DFT results

Experiment gives ZnIn2Se4 (I-42m) a band gap of 1.82 eV (film, 293 K, optical absorption). Calculations on defect stannite zinc indium selenide(101) surface in I-42m (10.2 Å film) with HSE06@PBE yield a calculated Eg^dir of 1.924 eV.